Simulation summary

We ran MACE-MPA-0+D3(BJ) (machine-learned potential) on rhombohedral Sc2AlBiO6 (space group R3) (R3 site ordering, fraction of unlike pairs = 38%) and found that its enthalpy of formation is -3.0 eV atom⁻¹.
In experiments on La2O3 (P-3m1), the band gap is 6.0 eV (approximate). We ran r²SCAN+D3(BJ) on A-La2O3 and found that its calculated band gap Eg is 4.2 eV.
When trigonal InGaAlP3 (space group P3m1) is calculated with PBE, the calculated band gap Eg is 1.2 eV.
When rutile MnF2 (space group P42/mnm) is calculated with PBEsol, the lowest zone-center optical phonon frequency (negative if imaginary) is 48.43 cm^-1.
When w-BN (space group P63mc) (ε_biax = +3% in the (0001) plane, all other strains zero) is calculated with PBE, the ΔE vs. the undeformed cell is 32.48 meV per atom and the mean in-plane stress σ∥ (positive = tensile) is 27.37 GPa.
Experiment gives LiBiO3 (Pccn) a band gap of 1.63 eV. We ran PBE on rhombohedral LiBiO3 (space group R-3) and found that its calculated band gap Eg is 1.1 eV.
When orthorhombic TiTa (space group Pmm2) is calculated with BLYP, the average volume per atom is 18 Å3/atom.
When orthorhombic Y2Co3Ga9 (space group Cmcm) is calculated with PBE, the magnetic moment per atom is 0.0 Bohr magnetons per atom.
When SrMg2N2 (space group P4mm) (-1.5% uniaxial strain along [100]) is calculated with WC, the direction-averaged hole mass mh (harmonic mean) is 1.118 m_0.
In the lab, MgF2 (P42/mnm) shows a band gap of 12.4 eV (reflectance). We ran HSE06 on rutile MgF2 (space group P42/mnm) and found that its calculated minimum direct energy gap is 9.343 eV.
When MgFe2O4 (P4122) is measured, the volume is 9.98 Å³/atom (diffraction). When tetragonal MgFe2O4 (space group I41/amd) is calculated with PBEsol, the average volume per atom is 11 Å3/atom.
We ran PET-OMat-S (machine-learned potential) on cubic LaIn3 (space group Pm-3m) and found that its average volume per atom is 28 Å3/atom.
When SnSi3 (space group P3m1) (on the lattice of GeSi3) is calculated with LDA, the average DOS within approximately ±0.2 eV of the Fermi level is 0.108 states/eV per atom.
We ran PBEsol on hexagonal YSi2 (+2% (0001) biaxial strain) and found that its average DOS within approximately ±0.2 eV of the Fermi level is 0.596 states/eV per atom, its ΔE vs. the undeformed cell is 8.933 meV per atom and its mean in-plane stress σ∥ (positive = tensile) is 3.786 GPa.
We ran MACE-MPA-0 (machine-learned potential) on tetragonal NiC3P4 (space group I-42m) and found that its Hill shear modulus is 27.60 GPa, its E_VRH is 76.91 GPa, its elastic stiffness coefficient c11 is 160.8 GPa, its elastic stiffness coefficient c12 is 103.2 GPa, its elastic stiffness coefficient c13 is 101.7 GPa and its elastic stiffness coefficient c33 is 148.8 GPa.
When trigonal W2Mo (space group P-3m1) is calculated with PBE, the average DOS within approximately ±0.2 eV of the Fermi level is 0.495 states/eV per atom and the average Fermi velocity is 7.931 10⁵ m/s.